Simulation summary

Within PBEsol, Na2Te (space group Pnma, orthorhombic) (remark: doubtful: it includes the strain energy of another functional's geometry) is found to have a formation energy of -0.88 eV/atom. Experiment gives Na2Te (II) a formation enthalpy of -351.5 kJ/mol.

A neutral Ga interstitial in CuAu-ordered Ga2AsSb (space group P-4m2) (32-atom cell, from the pure elements) was studied in PBE (remark: doubtful), where its formation energy equals 1.52 eV.

Within PBE, the point defect Si_Al (site 3 of 3) in GaAl3As4 (space group P2/m, monoclinic) (1 in 12) is found to have a substitutional energy of 0.82 eV.

a (0 1 0)-oriented Sn3Ge3SeS2Te3 surface (space group Cm, monoclinic) (18.6 Å film) was studied in PBE, where its IP equals 4.53 eV.

HfTiV2O8 (space group C222, orthorhombic) was studied in PBEsol, where its average distance d_avg from Hf to the 6 nearest atoms equals 2.046 Å.

Within PET-MAD-S 1.6 (machine-learned potential), a (10-11)-oriented GeP3 surface (space group R-3m, rhombohedral) (5.1 Å film) is found to have a specific surface energy of 0.37 J/m².

Within PBE, a neutral Ga vacancy in spinel ZnGa2O4 (space group Fd-3m) (28-atom cell) is found to have a total magnetic moment per cell of 3 μB and a maximum site-projected spin moment of 0.368 μB.

4H-Ge (space group P63/mmc, hexagonal) was studied in PBE, where its unit-cell parameter a equals 4.067 Å, its unit cell dimension c equals 13.32 Å, its crystal density equals 5.056 g cm⁻³, its nearest-neighbor distance averaged over all atoms equals 2.488 Å and its shortest distance between non-H atoms equals 2.484 Å. When Ge (P63/mmc) is measured, a = 3.99, c = 13.107 Å (4-layer polytype, powder X-ray diffraction refinement). When Ge (α, Fd-3m) is measured, the density is 5.32 g/cm³.